Simulation summary

ScMgGe (P6₃/mmc)
functional: r2SCAN meta-GGA
density of states N(E) averaged over approximately E_F ± 0.2 eV: 0.441 states/eV per atom

TiRuNiSi₂ (I4̄m2)
functional: AM05
density of states N(E) averaged over approximately E_F ± 0.2 eV: 0.576 states/eV per atom

B2 CoAl (Pm-3m)
functional: PW91
density of states N(E) averaged over approximately E_F ± 0.2 eV: 0.453 states/eV per atom
mean Fermi velocity ⟨v_F⟩: 3.081 10⁵ m/s

CaNi₂P₂ (I4/mmm)
functional: DFT-LDA
density of states N(E) averaged over approximately E_F ± 0.2 eV: 0.406 states/eV per atom

L10 AuCu (P4/mmm), at 12 GPa
functional: DFT (PBE)
density of states N(E) averaged over approximately E_F ± 0.2 eV: 0.302 states/eV per atom
mean Fermi velocity ⟨v_F⟩: 10.94 10⁵ m/s

NiRuAl₂ (P4/mmm)
functional: r2SCAN meta-GGA
density of states N(E) averaged over approximately E_F ± 0.2 eV: 0.327 states/eV per atom
mean Fermi velocity ⟨v_F⟩: 5.558 10⁵ m/s
Voigt–Reuss–Hill shear modulus: 114.2 GPa
VRH Young's modulus: 286.2 GPa
single-crystal elastic constant C11: 314.1 GPa
single-crystal elastic constant C12: 138.5 GPa

rhombohedral antimony (R3̄m)
functional: DFT (PBEsol)
remark: doubtful: the k-mesh, or the interpolation on it, may be too coarse
density of states N(E) averaged over approximately E_F ± 0.2 eV: 0.070 states/eV per atom

CSi₇ (P3m1)
functional: r2SCAN meta-GGA
density of states N(E) averaged over approximately E_F ± 0.2 eV: 0.093 states/eV per atom

Hf₂TaC₂N (P3̄m1)
functional: DFT (PBE)
density of states N(E) averaged over approximately E_F ± 0.2 eV: 0.248 states/eV per atom

boron nitride (P6̄m2), started as WC type
functional: rev-vdW-DF2
density of states N(E) averaged over approximately E_F ± 0.2 eV: 0.219 states/eV per atom
mean Fermi velocity ⟨v_F⟩: 8.645 10⁵ m/s
energy relative to zinc blende: 2537 meV atom⁻¹

NiCuAl (I4mm)
functional: DFT (PBE)
density of states N(E) averaged over approximately E_F ± 0.2 eV: 0.442 states/eV per atom
mean Fermi velocity ⟨v_F⟩: 6.638 10⁵ m/s

α-Ti (P63/mmc)
functional: DFT (PBEsol)
density of states N(E) averaged over approximately E_F ± 0.2 eV: 1.057 states/eV per atom
mean Fermi velocity ⟨v_F⟩: 2.562 10⁵ m/s
Voigt–Reuss–Hill shear modulus: 44.94 GPa
VRH Young's modulus: 119.7 GPa
single-crystal elastic constant C11: 179.1 GPa
single-crystal elastic constant C12: 92.34 GPa
measured: shear modulus 43.8 GPa (293 K), Young's modulus 106 GPa (99.8-99.9% pure), C11 162.4 GPa (single crystal), C12 92 GPa (hcp, single crystal, 298 K)

9R Li (R-3m), +3.38% shear strain between [11-20] and [0001]
functional: DFT-LDA
density of states N(E) averaged over approximately E_F ± 0.2 eV: 0.488 states/eV per atom
mean Fermi velocity ⟨v_F⟩: 7.610 10⁵ m/s
isotropically averaged Drude plasma energy: 6.615 eV
⟨ρλ⟩ (orientational average): 9.233 10⁻¹⁶ Ω m²
E(ε) − E(0): 0.489 meV atom⁻¹
shear stress: 0.220 GPa
measured: unstrained Li (Im-3m): plasma energy 6.4 eV (Drude fit to optical data)

ZrNi₂Sn (Fm3̄m)
functional: DFT (PBEsol)
density of states N(E) averaged over approximately E_F ± 0.2 eV: 0.574 states/eV per atom
mean Fermi velocity ⟨v_F⟩: 3.774 10⁵ m/s
Voigt–Reuss–Hill shear modulus: 52.93 GPa
VRH Young's modulus: 143.5 GPa
single-crystal elastic constant C11: 206.1 GPa
single-crystal elastic constant C12: 144.6 GPa

Ti2CN (P4/mmm)
functional: DFT (PBE)
density of states N(E) averaged over approximately E_F ± 0.2 eV: 0.320 states/eV per atom
mean Fermi velocity ⟨v_F⟩: 5.927 10⁵ m/s

SrAlGe (P6̄m2)
functional: DFT (PBEsol)
density of states N(E) averaged over approximately E_F ± 0.2 eV: 0.408 states/eV per atom
mean Fermi velocity ⟨v_F⟩: 5.990 10⁵ m/s
isotropically averaged Drude plasma energy: 4.092 eV
intraband plasma energy for polarisation parallel to the basal plane: 4.410 eV
ħω_p,c: 3.369 eV
⟨ρλ⟩ (orientational average): 18.55 10⁻¹⁶ Ω m²

V3Co (Pm-3n), on the lattice of V3Ir
functional: LDA (VWN)
remark: doubtful
density of states N(E) averaged over approximately E_F ± 0.2 eV: 0.856 states/eV per atom

NbW₃ (Pm3̄m)
functional: r2SCAN meta-GGA
density of states N(E) averaged over approximately E_F ± 0.2 eV: 1.381 states/eV per atom
mean Fermi velocity ⟨v_F⟩: 3.530 10⁵ m/s

cubic trivanadium silicide
functional: LAK
density of states N(E) averaged over approximately E_F ± 0.2 eV: 1.378 states/eV per atom

LuCu₂Si₂ (I4/mmm), on the lattice of CaCu2Si2
functional: rev-vdW-DF2
density of states N(E) averaged over approximately E_F ± 0.2 eV: 0.245 states/eV per atom

Sc₃YN (Pm3̄m)
functional: DFT-LDA
density of states N(E) averaged over approximately E_F ± 0.2 eV: 1.465 states/eV per atom

LaZn (Pm3̄m)
functional: vdW-DF
density of states N(E) averaged over approximately E_F ± 0.2 eV: 1.091 states/eV per atom
mean Fermi velocity ⟨v_F⟩: 3.798 10⁵ m/s

AuIn2 (Fm-3m), +1% uniaxial strain along [110]
functional: DFT (PBE)
density of states N(E) averaged over approximately E_F ± 0.2 eV: 0.348 states/eV per atom
mean Fermi velocity ⟨v_F⟩: 11.39 10⁵ m/s
E(ε) − E(0): 0.308 meV atom⁻¹
uniaxial normal stress (compression negative): 0.438 GPa

niobium dihydride (Fm3̄m), on the lattice of VH2
functional: DFT (PBEsol)
density of states N(E) averaged over approximately E_F ± 0.2 eV: 0.233 states/eV per atom
mean Fermi velocity ⟨v_F⟩: 7.087 10⁵ m/s
isotropically averaged Drude plasma energy: 7.373 eV
⟨ρλ⟩ (orientational average): 6.802 10⁻¹⁶ Ω m²